With HSE, we obtain for Br1 Cl1 Pb3 S2 (#8) a calculated VBM–CBM gap of 2.08 eV.
Calculations on cubic perovskite potassium tantalum oxide with SCAN+rVV10 yield a calculated VBM–CBM gap of 2.55 eV. In experiments on it, the band gap is 3.62 eV (cubic perovskite, 286 K, second of two analyses of same data, Faraday effect).
Calculations on Mo2SSe2Te (R3m) (+1.2% biaxial strain in the (0001) plane) with HSE06+D3(BJ) yield a calculated VBM–CBM gap of 0.59 eV.
With GFN1-xTB (tight binding), we obtain for B5N2P2As (I-4m2) (at 2.5 GPa) a calculated VBM–CBM gap of 2.21 eV.
With PBEsol+D3(BJ), we obtain for Al2BAs3 (P3m1) (at 3 GPa) a calculated VBM–CBM gap of 0.53 eV.
Calculations on Cd3 S1 Te3 Zn1 (#160) (+3% biaxial strain in the (11-20) plane) with r²SCAN yield a calculated VBM–CBM gap of 0.43 eV.
Calculations on Al1 Co1 Cu1 Ta1 (#25) with HSE12 yield a calculated VBM–CBM gap of 0.00 eV.
With HSE, we obtain for K2YBiS4 (P2/m) (+1.5% uniaxial strain along [100]) a calculated VBM–CBM gap of 2.85 eV.
Calculations on Te1 Ti2 (#194) with SCAN yield a calculated VBM–CBM gap of 0.00 eV.
With HSEsol, we obtain for Pb2ZnSn3S6 (C2/m) (on the lattice of Pb2CdSn3S6) a calculated VBM–CBM gap of 0.74 eV.
Calculations on Ag1 Ni1 Sn8 (#21) with HSE yield a calculated VBM–CBM gap of 0.00 eV.
With r2SCAN+rVV10, we obtain for Ag1 Ge1 Sn1 (#216) (on the lattice of SnPtGe) a calculated VBM–CBM gap of 0.00 eV.
With HSE, we obtain for Cs1 S3 Si1 (#2) (-0.75% uniaxial strain along [100]) a calculated VBM–CBM gap of 3.34 eV.
Calculations on Ba1 Ra1 Se2 (#166) (on the lattice of RaSrSe2) with DD-r2SCANH yield a calculated VBM–CBM gap of 3.46 eV.
With vdW-DF-cx, we obtain for Ba3Lu4O9 (R32) (+2% biaxial strain in the (0001) plane, other dimensions held) a calculated VBM–CBM gap of 3.09 eV. In experiments on unstrained Ba3Lu4O9 (R3), the band gap is 5.64 eV (powder, diffuse reflectance).
Calculations on Al2 N5 Sc2 Y1 (#160) with r2SCAN0 yield a calculated VBM–CBM gap of 2.15 eV.
Calculations on SrInN (P4/nmm) with TM yield a calculated VBM–CBM gap of 0.00 eV.
Calculations on Au2 Br1 I1 (#113) with DD-r2SCANH+SOC yield a calculated VBM–CBM gap of 2.68 eV.
With HSE, we obtain for Ir5 Nb1 (#65) a calculated VBM–CBM gap of 0.00 eV.
With r2SCAN+SOC, we obtain for Au1 Ir4 Pd1 Zn6 (#139) (+2% uniaxial strain along [001]) a calculated VBM–CBM gap of 0.00 eV.
With HSE06+D3(BJ), we obtain for O9 Se4 (#148) (-1% biaxial strain in the (0001) plane) a calculated VBM–CBM gap of 3.23 eV.
Calculations on Zn4Si3GeN8 (P1) with GGA-PBEsol yield a calculated VBM–CBM gap of 3.05 eV.
Calculations on Ca1 Ga4 Zn2 (#139) with r²SCAN yield a calculated VBM–CBM gap of 0.00 eV.
With HSE, we obtain for I2 Li4 O1 (#139) (on the lattice of Li4OBr2) a calculated VBM–CBM gap of 5.41 eV.
With HSE, we obtain for Ge3 Pb2 Si1 (#8) (on the lattice of Sn2SiGe3) a calculated VBM–CBM gap of 0.00 eV.
Calculations on H1 Se2 Ta1 (#160) with SCAN yield a calculated VBM–CBM gap of 1.91 eV.
Calculations on S1 Se1 Si1 (#24) with GGA-PBEsol yield a calculated VBM–CBM gap of 2.38 eV.
Calculations on As3 La6 P1 (#8) (+1.5% uniaxial strain along [100], other dimensions held) with r²SCAN yield a calculated VBM–CBM gap of 0.00 eV.
With DSH, we obtain for ilmenite-type ZnMnO<sub>3</sub> a calculated VBM–CBM gap of 3.67 eV.
With MS2, we obtain for NbPtAl2 (Cmmm) a calculated VBM–CBM gap of 0.00 eV.
Calculations on Mg3HgS2Se2 (Pmm2) with HSEsol+SOC yield a calculated VBM–CBM gap of 2.29 eV.
With HSE12s+SOC, we obtain for Al2 Cu1 I1 Se3 (#8) (at 8 GPa) a calculated VBM–CBM gap of 2.40 eV.